Task: estimate the HSE result for K7Au2O3I3 (Amm2).
Answer: calculated least direct gap 3.27 eV

Task: estimate the HSE result for cubic AlLiPdZr (F-43m, cubic).
Answer: calculated least direct gap 1.46 eV

Q: What does r²SCAN give for KNaB2S4 (P-1)?
A: The calculated least direct gap is 3.54 eV.

Q: What does HSE give for monoclinic LuNa2O4Tl (P2/m, monoclinic)?
A: The calculated least direct gap is 2.63 eV.

Q: What does HSE give for cubic RhSbTe (P213, cubic)?
A: The calculated least direct gap is 1.00 eV.

Task: estimate the r²SCAN result for tetragonal CuO2Pd (I4122, tetragonal).
Answer: calculated least direct gap 0.94 eV

Task: estimate the HSE result for cubic CdF6K2Zn (Fm-3m, cubic).
Answer: calculated least direct gap 5.60 eV

Q: What does r²SCAN give for tetragonal YOCl (P4/nmm)?
A: The calculated least direct gap is 5.60 eV.

In experiments on Li3O4Ta (alloy, Fm-3m), the smallest direct gap is 4.95 eV (diffuse reflectance).
Task: estimate the HSE result for tetragonal Li3O4Ta (I-42m, tetragonal).
Answer: calculated least direct gap 7.29 eV

Task: estimate the r2SCANh result for CsAs3O4Cl2 (P1).
Answer: calculated least direct gap 4.91 eV, density 3.30 g/cm³ and energy above competing phases 38 meV/atom

Q: What does r²SCAN give for tetragonal CaF9Na2Pa (P4/mmm, tetragonal)?
A: The calculated least direct gap is 2.42 eV.

Q: What does r²SCAN give for GdMg3N3 (P63/mmc)?
A: The calculated least direct gap is 2.16 eV.